Computed values

Compound & Symmetry & Case & Functional & Remark & ΔEf [eV per atom] & experimental value \\
\hline
Fe₂GaC & P6₃/mmc & - & SevenNet-0 (machine-learned potential) & not the ground state & -0.13 & - \\
MnCo2Sn & Fm-3m & - & DFT-PBEsol & - & -0.11 & formation enthalpy = -62.41 kJ/mol (powder, 298 K, high-temperature direct synthesis calorimetry) \\
LaYMnRh₂ & Pmmm & - & optPBE-vdW & doubtful: it includes the strain energy of another functional's geometry & -0.57 & - \\
Ti2Sn & P63/mmc & - & BEEF-vdW & doubtful: it includes the strain energy of another functional's geometry & -0.29 & - \\
YGeTaO6 & P42nm & - & DFT-PBEsol & - & -2.72 & - \\
MgSc₄Co₅ & P4/mmm & - & LAK & doubtful: it includes the strain energy of another functional's geometry & -0.01 & - \\
BaSrPt₂Sn₆ & Amm2 & - & PET-OMAD-S (machine-learned potential) & - & -0.68 & - \\
ZrWGe & P4/nmm & - & DFT (LDA) & doubtful: it includes the strain energy of another functional's geometry & -0.47 & - \\
Zr₃TiC₂Pb₂ & P3m1 & - & PET-MAD-S 1.6 (machine-learned potential) & - & -0.77 & - \\
PtCo₂PdNi₄ & P-4m2 & - & optPBE-vdW & doubtful: it includes the strain energy of another functional's geometry & 0.01 & - \\
Hf₃Zr₃PtCu & R3 & - & DFT (LDA) & doubtful: it includes the strain energy of another functional's geometry & -0.26 & - \\
Pt₂NiZn & I4/mmm & ferromagnetic order & DFT-PBEsol & - & -0.30 & - \\
Ba₂CaTaSe₆ & C2/m & - & WC & doubtful: it includes the strain energy of another functional's geometry & -1.48 & - \\
SrSiV₂O₈ & P-3m1 & - & DFT-r2SCAN & - & -2.85 & - \\
GeBiSbTe₄ & - & two-dimensional (2D) nanosheet & DFT-PBEsol & - & -0.11 & - \\
SbSeBr & P63mc & - & MACE-MPA-0+D3(BJ) (machine-learned potential) & - & -0.57 & - \\
HfTiW2Si4 & Pmmm & - & DFT-PBEsol & - & -0.25 & - \\
CdPbTeO₆ & P312 & - & DFT-r2SCAN & - & -1.06 & - \\
YLu2TaO7 & Cmcm & - & TPSS & doubtful: it includes the strain energy of another functional's geometry & -3.48 & - \\
Hg₂Sn₂AsSb₃ & Cm & - & MS-PBEl & doubtful: it includes the strain energy of another functional's geometry & 0.02 & - \\
Cd₂Zn₅S₇ & R3m & - & DFT-r2SCAN & - & -0.90 & - \\
In₂SnF₄ & I4/mmm & - & DFT (LDA) & - & -2.02 & - \\
pyrochlore Lu₂V₂O₇ & - & ferromagnetic order & DFT-r2SCAN & - & -3.26 & - \\
BaV₂HfO₆ & P4/mmm & - & DFT-r2SCAN & - & -2.78 & - \\